Computed values

[LDA] NiCu10Al3 (P3m1), pressurized to 8 GPa (remark: doubtful): electronic DOS in a window of about ±0.4 eV centered on the Fermi energy = 0.393 states/eV per atom
[HSE06] AuIn2SnBi (P3m1): electronic DOS in a window of about ±0.2 eV centered on the Fermi energy = 0.392 states/eV per atom
[HSEsol] RbMoBr6 (R-3m): magnetic moment = 0.1 μ_B/atom
[PBEsol] Zn4Si3GeO12 (P-1), at 2.5 GPa: volume per atom = 8 Å³ per atom
[r²SCAN] InAsS4 (I-4): calculated band gap = 2.3 eV
[r²SCAN] Rb3AgNa2Li2Te4 (Fmm2): formation energy from the elements = -1.0 eV per atom
[TPSS] Ti (P6/mmm), +1% uniaxial strain along [0001], other dimensions held: average Fermi velocity = 2.234 10⁵ m/s, strain energy per atom = 0.701 meV/atom, uniaxial stress σ (positive in tension) = 2.604 GPa
[GW (G0W0@r2SCAN)] SrAg2SnS3Se (P2): calculated band gap = 1.1 eV
[CAM-B3LYP] Fr2TeCl6 (Fm-3m), biaxial ε_∥ = +2.4%, (110) plane: calculated band gap = 6.2 eV
[LDA] Co3Al2 (P4/mmm), +0.5% biaxial strain in the (001) plane: electronic DOS in a window of about ±0.2 eV centered on the Fermi energy = 0.727 states/eV per atom, near-E_F spin polarization = -36.85 %, largest local magnetic moment (spin contribution) = 1.741 Bohr magnetons
[BEEF-vdW] Cd3Zn5Se4Te4 (R3m), -2.25% [0001] uniaxial strain: calculated min. direct gap = 0.200 eV
[PBEsol] MnFe4Co2Pd (I4/mmm) (remark: doubtful): magneto-crystalline anisotropy energy per atom (positive values indicate an easy axis) = 0.025 meV/atom, uniaxial magnetocrystalline anisotropy constant K_u (positive for easy axis) = 0.346 MJ/m³
[MACE-MPA-0 (machine-learned potential)] BiO2 (C2/c), +3% biaxial (100) strain at constant perpendicular cell length: strain energy per atom = 14.26 meV/atom, average in-plane stress (tensile positive) = 4.436 GPa
[r2SCAN+SOC] CsFe2P2 (I4/mmm), using the CsFe2As2 cell parameters (remark: doubtful): largest local magnetic moment (spin contribution) = 0.713 Bohr magnetons
[r2SCANh] NaMg2InSe4 (C2): calculated band gap = 2.8 eV
[LC-ωPBE] RbKNaSb (P6_3mc): calculated min. direct gap = 4.793 eV
[PBEsol] Ga2B3N5 (Cm), biaxial ε_∥ = -1.5%, (010) plane: strain energy per atom = 8.224 meV/atom, average in-plane stress (tensile positive) = -11.21 GPa
[WC] Ni5In2 (Cccm): electronic DOS in a window of about ±0.4 eV centered on the Fermi energy = 1.040 states/eV per atom
[r²SCAN] 36H-SiC, biaxial ε_∥ = -0.75%, (0001) plane: strain energy per atom = 2.307 meV/atom, average in-plane stress (tensile positive) = -4.840 GPa
[SCAN] GaAlP2 (P-4m2), at 2 GPa: volume per atom = 20 Å³ per atom
[PBEsol] Na2NiO2 (Immm): average electron effective mass = 1.15 mₑ
[r²SCAN] SrCuZnAs2 (C2): volume per atom = 21 Å³ per atom
[r²SCAN] Hf4Pt3Co (Pm): volumetric mass density = 15.71 g/cm³, average nearest-neighbor distance = 2.682 Å, a = 5.357 Å, lattice parameter b = 4.215 Å, c lattice constant = 6.689 Å, angle between the a and c axes of the conventional cell = 108.1 degrees
[HSE06+D3] monoclinic As2Te3, biaxial ε_∥ = -1.6%, (100) plane: volume per atom = 28 Å³ per atom; vs experiment: unstrained As2Te3 (C2/m): volume 28.35 Å³/atom (300 K, diffraction)
[PET-OMat-S (machine-learned potential)] Ni5CuAl4 (P4/mmm): Voigt–Reuss–Hill shear modulus = 56.49 GPa, E_VRH = 151.7 GPa, elastic stiffness constant C11 = 180.5 GPa, elastic stiffness constant C12 = 151.0 GPa, elastic stiffness constant C13 = 148.3 GPa, elastic stiffness constant C33 = 191.0 GPa
[HSE06+D3(BJ)] Nb2TiSe6 (C2/m): volume per atom = 21 Å³ per atom
[HSE06] In2Al3As4P (I-4m2): formation energy from the elements = -0.5 eV per atom
[HSE06] Ti2Sn (P6_3/mmc), biaxial ε_∥ = +2.4%, (10-10) plane: volume per atom = 19 Å³ per atom; vs experiment: unstrained Ti2Sn (P63/mmc): volume 17.81 Å³/atom (diffraction)
[TM] CrZnO2 (R-3m): electronic DOS in a window of about ±0.2 eV centered on the Fermi energy = 0.361 states/eV per atom, average Fermi velocity = 3.312 10⁵ m/s, near-E_F spin polarization = 49.69 %, largest local magnetic moment (spin contribution) = 2.677 Bohr magnetons
[LDA] HgGeSe (Pmn21), +3.6% biaxial strain in the (001) plane, other dimensions held: average in-plane stress (tensile positive) = 2.410 GPa
[r²SCAN] Rb2KAg3Bi2 (R-3m): volumetric mass density = 5.739 g/cm³, average nearest-neighbor distance = 3.187 Å, a = 6.401 Å, c lattice constant = 23.28 Å, average distance from the Ag site to its 2 nearest neighbors = 2.805 Å
[HSE12s] SiMnSe4 (C2/m): magnetic moment = 0.5 μ_B/atom